According to PET-OMat-S (machine-learned potential), HfW2TaSi4 (Pm) (remark: without LO-TO splitting) has an ω_max(Γ) of 446 1/cm.
At the GFN1-xTB (tight binding) level, lead(II) telluride (P63/mmc, no. 194) (remark: without LO-TO splitting) shows an ω_max(Γ) of 162 1/cm. In experiments on PbTe (Fm-3m), the highest zone-centre phonon is 31.7 cm⁻¹ (a transverse optical mode, at 300 K).
According to SevenNet-0 (machine-learned potential), Cu2NiSn (Amm2, no. 38) (remark: without LO-TO splitting) has an ω_max(Γ) of 227 1/cm.
According to PBEsol, La2CH2 (I-4m2) (remark: without LO-TO splitting) has an ω_max(Γ) of 1229 1/cm.